Benchmark for 2H-LiNbS2 (P63/mmc)

Lattice constant c: calculated: r2SCAN meta-GGA 12.9 Å; DFT (PBEsol) 12.8 Å; DFT (PBE) 12.91 Å | experiment: 12.9 Å
Volume: calculated: PET-OMAD-S (machine-learned potential) 15.38 Å³/atom; r2SCAN+D3 15.47 Å³/atom; DFT (PBE) 15.91 Å³/atom; r2SCAN+D4 15.68 Å³/atom; HSE06 hybrid DFT 15.55 Å³/atom; DFT-LDA 14.98 Å³/atom; r2SCAN+rVV10 15.67 Å³/atom; MACE-MPA-0+D3(BJ) (machine-learned potential) 15.34 Å³/atom; SevenNet-0 (machine-learned potential) 16.03 Å³/atom; PET-MAD-S 1.6 (machine-learned potential) 15.87 Å³/atom; rev-vdW-DF2 15.65 Å³/atom; DFT (PBEsol) 15.43 Å³/atom; r2SCAN meta-GGA 15.85 Å³/atom; vdW-DF 16.68 Å³/atom | experiment: 15.49 Å³/atom (diffraction)
Lattice constant a: calculated: DFT (PBEsol) 3.329 Å; r2SCAN meta-GGA 3.367 Å; DFT (PBE) 3.37 Å | experiment: 3.331 Å (diffraction)